First-principles data

Calculations on ScHfIr2 (I4/mmm) with r2SCAN yield a calculated band gap of 0.00 eV.

Calculations on ordered BaSe₂.₅S₀.₅ (C2, #5) with HSE06 yield a calculated band gap of 1.41 eV.

Calculations on ordered Si₀.₅Sn₀.₅ (R3̄m, #166) with TASK yield a calculated band gap of 1.03 eV.

Calculations on BaMgAl (I4/mmm, #139) (+2% uniaxial strain along [110]) with PBEsol yield a calculated band gap of 0.00 eV.

Calculations on Pb2CdS2Se (Cm) with SCAN yield a calculated band gap of 1.00 eV.

With r2SCAN, we obtain for Li₂ZrF₆ (P3̄1m, #162) a calculated band gap of 7.50 eV.

Calculations on MoSSe (Pmn2₁, #31) with optB86b-vdW yield a calculated band gap of 0.00 eV. In the lab, MoSSe (P3m1) shows a band gap of 1.96 eV (film, 1 layer, 13 K, scanning tunnelling spectroscopy).

With HSE06, we obtain for Cu₂SnS₃ (Imm2, #44) (remark: doubtful) a calculated band gap of 0.60 eV.

Calculations on CuGaI₄ (I4̄, #82) with HSE06 yield a calculated band gap of 2.78 eV.

With PBEsol, we obtain for CaMgZn₂Al (I4̄m2, #119) (+1.5% biaxial strain in the (001) plane) a calculated band gap of 0.00 eV.

With PBEsol, we obtain for Cu2HgSnTeSe3 (Cm) a calculated band gap of 0.00 eV.

Calculations on ordered Cd₀.₅Hg₀.₂₅Zn₀.₂₅Se₀.₅S₀.₅ (Pmm2, #25) with OFR2 yield a calculated band gap of 0.55 eV.

With LDA, we obtain for Al₃AsSb₂ (Imm2, #44) (at 4.5 GPa) a calculated band gap of 0.91 eV.

Calculations on KSr₂AsO (P4/mmm, #123) with PBEsol yield a calculated band gap of 0.57 eV.

With B3LYP, we obtain for MgPb2Se3 (P-3m1) (-1.2% biaxial strain in the (0001) plane) a calculated band gap of 1.18 eV.

With HSE06, we obtain for Al₅BN₆ (P31m, #157) (+1% uniaxial strain along [0001]) a calculated band gap of 5.99 eV.

With HSE06, we obtain for RhZnSn (F4̄3m, #216) a calculated band gap of 0.00 eV.

Calculations on Ti₂HfZn₃ (P4/mmm, #123) with HSE06 yield a calculated band gap of 0.00 eV.

Calculations on AgZnInSe3 (Cm) with LDA yield a calculated band gap of 0.00 eV.

With HSE06, we obtain for Ca₂Mg₃Pd (R3̄m, #166) a calculated band gap of 0.00 eV.

With HSE03, we obtain for ordered LaAgSi₀.₅Sn₀.₅ (P3m1, #156) a calculated band gap of 0.00 eV.

Calculations on InS (R3̄m, #166) with r2SCANh yield a calculated band gap of 1.82 eV. As measured, InS (orthorhombic, Pnnm) has a band gap of 2.11 eV (single crystal, 10 K, optical absorption).

With vdW-DF3-opt2, we obtain for HgAsP (Cm, #8) a calculated band gap of 0.35 eV.

Calculations on InMoO₄F (C2/m, #12) (-3% uniaxial strain along [001]) with optB86b-vdW yield a calculated band gap of 3.95 eV.